cubic ZrB12 in Fm-3m, No. 225 / optB86b-vdW / K_0: 233 GPa [measured: bulk modulus 234 GPa (from elastic constants measured at low temperature)]
CeRhIn5 in P4/mmm / r2SCANh (remark: in its own antiferromagnetic order) / net magnetic moment μ: 0.00 μB per atom
Ti2AlC MAX phase in P63/mmc / vdW-DF-cx / average volume per atom: 13.7 A^3/atom
CsCl-type TlBr in Pm-3m / r2SCAN0 / computed energy gap: 3.53 eV [measured: band gap 2.7 eV (CsCl type, approximate)]
akermanite Ca2MgSi2O7 / DFT (r2SCAN) / clamped-ion dielectric permittivity ε(∞): 2.75
sigma-Ta2Al / PBE0 / enthalpy of formation: -0.36 eV per atom [measured: formation enthalpy -34.2 kJ/mol, or -0.118 eV/atom (298 K, Knudsen effusion mass spectrometry)]
tetragonal TbB4 in P4/mbm, No. 127 / DFT-PBE / average volume per atom: 10.2 A^3/atom [measured: volume 10.25 Å³/atom (diffraction)]
C15 ZrFe2 in Fd-3m, No. 227 / HSE06+D3 / elastic constant C33: 240 GPa / elastic constant C44: 81.3 GPa / elastic constant C66: 81.3 GPa